First-principles data

Calculations on the (11-20) surface of Sr2H3I (P-3m1) (6.4 Å film) with LDA yield a calculated minimum direct band gap of 2.502 eV.

Calculations on α-CsCl (Pm-3m) with LDA yield a calculated minimum direct band gap of 5.029 eV. Experiment gives it a band gap of 8.3 eV.

Calculations on SnLi2N2 (P-3m1, #164) with PBEsol yield a calculated minimum direct band gap of 2.257 eV.

With r2SCAN+rVV10, we obtain for a nanosheet of ScSbSe2Te (R3m, #160) (layer number N = 1) a calculated minimum direct band gap of 1.501 eV.

Calculations on the (010) surface of HfZrO4 (P21/m) (7.1 Å film) with PBE0@PBE yield a calculated minimum direct band gap of 6.363 eV.

Calculations on the (100) surface of Al2SeS (Pmn21) (9.4 Å film) with HSE06@PBE yield a calculated minimum direct band gap of 1.977 eV.

With HSE06@PBE, we obtain for the (001) face of HAlO2 (Pa-3, #205) (slab thickness = 4.8 Å) a calculated minimum direct band gap of 6.030 eV.

Calculations on a nanosheet of Sb4S3Te3 (Cm, #8) (2 ML) with rev-vdW-DF2 yield a calculated minimum direct band gap of 0.325 eV.